Simulation summary

Formula, Symmetry, Case, Functional, Result, observed
Zn5RuZr, No. 123, -, PET-OMat-S (machine-learned potential), lowest optical phonon at the zone centre (negative if imaginary) 61.25 cm⁻¹, -
Ni2Pt2CoFe, No. 187, at 4 GPa, MS-PBEl, density of states within about 0.2 eV of the Fermi level 0.711 states/eV per atom; spin polarisation near the Fermi level -59.21 %; largest spin moment on one atom 3.084 μB, -
Ga7NAs6, R3m, -, PET-OMat-S (machine-learned potential), volume 22.1 Å³/atom, -
C18H12N6NiS4, No. 2, at 3 GPa, DFT-LDA, volume 10.2 Å³/atom, "C18H12N6NiS4 (P-1) at ambient pressure: volume 12.44 Å³/atom (100 K, diffraction)"